First-principles data

At the DFT-PBEsol level, cesium bismuth niobium bromide (Cs4BiNbBr12) [R-3m, #166] shows a reciprocal of the direction-averaged inverse hole effective mass of 2.563 m_0.

According to DFT-PBEsol, GeSi [P-3m1, #164] (-2.4% isotropic strain within the (0001) plane) has a cell volume per atom of 20.6 Å³ per atom.

According to MACE-MPA-0 (machine-learned potential), magnesium cadmium zinc oxide (MgCdZn2O4) [P3m1, #156] has an E_form of -1.73 eV atom⁻¹.

Experiment gives GeO2 (P42/mnm) a volume of 9.21 Å³/atom (diffraction). At the DFT-PBE level, germanium dioxide (GeO2) [Pnma, #62] shows a cell volume per atom of 13.1 Å³ per atom.

According to SevenNet-0 (machine-learned potential), zinc tin oxide (ZnSnO2) [Pm, #6] (-0.75% isotropic strain within the (001) plane) has a strain-induced change in total energy of 0.367 meV atom⁻¹ and a ⟨σ_∥⟩ (tension positive) of -0.503 GPa.

According to DFT-PBE, F2MoO4Sn [Pmmm, #47] (at 2 GPa) has a cell volume per atom of 15.4 Å³ per atom.

According to DFT-PBEsol, RuSnS4 [Cmmm] has an E_form of -0.20 eV atom⁻¹.

According to DFT-PBE, B2 AuGd (at 4 GPa) (remark: doubtful) has a N(E) within ~0.2 eV of E_F of 0.845 states/eV per atom, a mean carrier speed at the Fermi energy of 4.835 10⁵ m/s and a spin polarization ratio near the Fermi energy of -14.26 %.

At the DFT-PBEsol level, HfTiO4 [P21] (-1% uniaxial strain along [100]) shows an average electron effective mass of 1.91 m_0.

At the vdW-DF-cx level, SSeW [P-3m1, #164] shows an E_form of -0.84 eV atom⁻¹.

When ScN (Fm-3m) is measured, the Debye temperature is 721 K. According to PET-OMat-S+D3(BJ) (machine-learned potential), layered hexagonal scandium nitride (P63/mmc symmetry prior to optimization) has an elastic stiffness c44 of 128.6 GPa, a Poisson's ratio (Hill) of 0.303, an aggregate compressional wave velocity V_P of 8.472 km s⁻¹, a S-wave velocity of the polycrystalline material of 4.506 km s⁻¹ and an elastic Debye temperature θ_D of 632.9 K.

Experiment gives unstrained MgTe (phase not stated) a band gap of 3.5 eV (approximate value). At the HSE06@PBE level, NiAs-type magnesium telluride [P63/mmc, #194] (-1% isotropic strain within the (10-10) plane) shows a calculated energy band gap of 1.45 eV.